Computed values

rhombohedral Mg3Ga2Se6 (R3) | r²SCAN+rVV10 and r²SCAN | maximum longitudinal piezoelectric coefficient e_33* 0.22 C/m2 | maximum d_33 over all directions 5.9 pC/N | maximum shear piezoelectric response d_shear 10.5 pC/N | absolute hydrostatic piezoelectric constant d_h 2.9 pC/N | longitudinal g_max 81.0 mV m/N | max. coupling kt² 1.1 %
monoclinic RbZn(SO4)Cl (P21/c) | r2SCAN meta-GGA | E above hull 0.0 meV per atom | cohesive energy 4.01 eV/atom | crystallographic density D_x 3.21 g/cm^3
triclinic FeSnF6 (P-1) | r²SCAN+U | average vibrational frequency of the iron atoms 215 cm-1 | average vibrational frequency of the tin atoms 219 cm-1 | average vibrational frequency of the fluorine atoms 295 cm-1
cubic yttrium hexaboride (Pm-3m) | r2SCAN meta-GGA | formation energy -0.46 eV/atom
monoclinic Ni2Ge3O8 (C2/m) | r²SCAN+U | rms atomic displacement of nickel per Cartesian direction at 0 K 0.039 Å | rms atomic displacement of germanium per Cartesian direction at 0 K 0.033 Å | rms atomic displacement of oxygen per Cartesian direction at 0 K 0.050 Å
orthorhombic Ba2Y3Si2O8F5 (Pba2) | r2SCAN meta-GGA | ε(0) 10.7
αII-vanadyl phosphate, holes | r²SCAN with spin–orbit coupling (remark: The holes are so heavy that they may hop rather than move in bands, which the calculation assumes) | Seebeck coefficient α for a doping density of 1e+18/cm³ at 600 K 891 μV/K | Seebeck coefficient α for a doping density of 1e+19/cm³ at 600 K 693 μV/K | Seebeck coefficient α for a doping density of 1e+20/cm³ at 600 K 494 μV/K | Seebeck coefficient α for a doping density of 1e+21/cm³ at 600 K 295 μV/K
tetragonal Cd2SnGeAs4 (I-4), holes | HSE06 with spin–orbit coupling | Seebeck coefficient α for a doping density of 1e+18/cm³ at 900 K -25 μV/K | Seebeck coefficient α for a doping density of 1e+19/cm³ at 900 K 380 μV/K | Seebeck coefficient α for a doping density of 1e+20/cm³ at 900 K 234 μV/K | Seebeck coefficient α for a doping density of 1e+21/cm³ at 900 K 103 μV/K
orthorhombic MgAlF5·2H2O (Imma) | r2SCAN meta-GGA | cell volume per atom 9.2 Å^3/atom; vs measured: volume 9.32 Å³/atom (diffraction)
rhombohedral Ag3VSeS3 (R3m) | HSE06 with spin–orbit coupling (remark: The electrons are so heavy that they may hop rather than move in bands, which the calculation assumes) | n_i at 900 K 2.4e+16 cm⁻³
K2Mn3Te4 (Ibam), at 300 K | r²SCAN+rVV10 | third-order force as a percentage of the second-order force for classical thermal displacements 25 | percentage contribution of four-phonon processes to the scattering of heat-carrying phonons 16 | coherences' conductivity κ_C as a percentage of total lattice thermal conductivity 13
monoclinic Tl2Nb3Br9 (C2/m), at a temperature of 300 K | r²SCAN+rVV10 | third-order force as a percentage of the second-order force for classical thermal displacements 17 | percentage contribution of four-phonon processes to the scattering of heat-carrying phonons 13 | coherences' conductivity κ_C as a percentage of total lattice thermal conductivity 24